{"formula": "tetragonal YC2", "sg": "I4/mmm", "case": "-2% uniaxial strain parallel to [110]", "xc": "r2SCAN", "unit-cell parameter a [Å]": 3.648, "c [Å]": 6.190, "mass density [g cm⁻³]": 4.553, "average nearest-neighbor distance [Å]": 1.678, "smallest first-neighbour distance of yttrium [Å]": 2.448, "longest center-to-vertex distance in the Y coordination polyhedron [Å]": 2.690, "observed": "unstrained YC2 (I4/mmm): a = 3.661, c = 6.173 Å, density 4.58 g/cm³ (X-ray density)"}
{"formula": "Mg4Te3O", "sg": "P-43m", "xc": "SevenNet-0 (machine-learned potential)", "formation energy from the elements [eV per atom]": -1.2}
{"formula": "w-BN", "sg": "P63mc", "xc": "GW (G₀W₀@PBEsol)", "theoretical direct gap Eg,dir [eV]": 10.26, "observed": "BN (hexagonal layered, P63/mmc): smallest direct gap 6.36 eV (film, 300 K, photocurrent excitation spectroscopy)"}
{"formula": "MoSrF6", "sg": "P312", "xc": "PBEsol+U", "lowest zone-center optical phonon frequency (negative if imaginary) [cm^-1]": 55.92}
{"formula": "Ga2CuLiSe4", "sg": "I-4", "xc": "HSE06", "atomic volume [Å^3/atom]": 23}
{"formula": "PbNiPtCd", "sg": "F-43m", "xc": "LDA", "bulk elastic modulus [GPa]": 146}
{"formula": "BaZn3Al4", "sg": "P4/mmm", "xc": "PET-MAD-S 1.6 (machine-learned potential)", "lowest zone-center optical phonon frequency (negative if imaginary) [cm^-1]": 80.03}
{"formula": "rock-salt NaCl", "case": "+2.4% (110) biaxial strain, out-of-plane dimension fixed", "xc": "DD-RSH-CAM", "theoretical direct gap Eg,dir [eV]": 8.553, "observed": "unstrained NaCl (NaCl type, Fm-3m): band gap 8.5 eV"}
{"formula": "SnHf2S2Se4", "sg": "P3m1", "xc": "r2SCAN+rVV10", "average electron effective mass [m_0]": 0.46}
{"formula": "ZnPd2Y3", "sg": "P4/mmm", "xc": "SG4", "DOS within ~0.2 eV of EF [states/eV per atom]": 0.654}
{"formula": "Hg2SiSe4", "sg": "I-4", "xc": "LMBJ", "mh* (harmonic average over directions) [m_0]": 0.880}
{"formula": "PtSnS2Te2", "sg": "P3m1", "xc": "rVV10", "remark": "doubtful: it relaxed to a cell whose proportions differ from the given one's by over 8%", "formation energy from the elements [eV per atom]": -0.4}
{"formula": "Mo2ZrN", "sg": "P4/nmm", "xc": "LAK", "DOS within ~0.2 eV of EF [states/eV per atom]": 0.482}
{"formula": "PtCoY2B", "sg": "P4/mmm", "xc": "r2SCAN", "DOS within ~0.2 eV of EF [states/eV per atom]": 0.593}
{"formula": "TiGe", "sg": "P21/m", "xc": "PBEsol", "atomic volume [Å^3/atom]": 16}
{"formula": "InNiAuPd", "sg": "Pmmm", "xc": "MS-B86bl", "formation energy from the elements [eV per atom]": -0.3}